DFT results

* Cr6AlP (space group Pm-3), Cu substituting for Cr, 1 in 24: r2SCAN meta-GGA lattice parameter a 4.500 Å, average distance from the dopant site to its 14 nearest neighbors 2.629 Å, volumetric strain based on volume per atom 0.504 %
* TiNi<sub>2</sub>Al<sub>3</sub> (space group P4/mmm, tetragonal), Ta-for-Ti substitution (TaTi), 1 in 4: DFT (PBEsol) lattice parameter a 2.844 Å, lattice parameter c 9.704 Å, average distance from the dopant site to its 12 nearest neighbors 2.826 Å, volumetric strain based on volume per atom 0.215 %
* TlIn<sub>4</sub>I<sub>5</sub> (space group Immm, orthorhombic): HSE06 hybrid DFT lattice parameter a 4.984 Å, b-axis lattice constant 7.047 Å, lattice parameter c 24.92 Å, crystal density 4.926 g/cm³, ⟨d<sub>NN</sub>⟩ 3.517 Å, closest atom–atom distance 3.514 Å
* BaZnCO<sub>3</sub>F<sub>2</sub> (space group P6<sub>3</sub>/m, hexagonal): HSE06 hybrid DFT lattice parameter a 4.862 Å, lattice parameter c 10.00 Å; vs measured: a = 4.852, c = 9.854 Å (diffraction)
* InAl4P5 (space group I-4m2): r2SCAN meta-GGA lattice parameter a 3.930 Å, lattice parameter c 27.84 Å
* CuAl6 (space group I4/mmm): r2SCAN meta-GGA lattice parameter a 2.814 Å, lattice parameter c 26.72 Å
* Mo<sub>3</sub>RuC<sub>2</sub>N<sub>2</sub> (space group P-3m1, trigonal), Sn-for-Mo substitution (SnMo) (next to 3 C and 3 N), 1 in 12: r2SCAN meta-GGA lattice parameter a 2.918 Å, lattice parameter c 11.22 Å, average distance from the dopant site to its 6 nearest neighbors 2.325 Å, volumetric strain based on volume per atom 2.124 %
* triiron aluminide (Fe<sub>3</sub>Al) (space group P6<sub>3</sub>/mmc, hexagonal): r2SCAN meta-GGA lattice parameter a 5.169 Å, lattice parameter c 4.229 Å, crystal density 6.600 g/cm³, ⟨d<sub>NN</sub>⟩ 2.496 Å, closest atom–atom distance 2.467 Å; vs measured: Fe3Al (Fm-3m): density 6.648 g/cm³ (X-ray)